* BaHfN2 (P4/nmm, tetragonal): GW (G₀W₀@r2SCAN) calculated bandgap energy 2.5 eV [measured: band gap = 2.17 eV (polycrystal, optical absorption edge)]
* C16H12N2 (P21/c, monoclinic): r2SCAN+rVV10 average QTAIM charge of C 0.12 e, average QTAIM charge of H 0.05 e, average QTAIM charge of N -1.28 e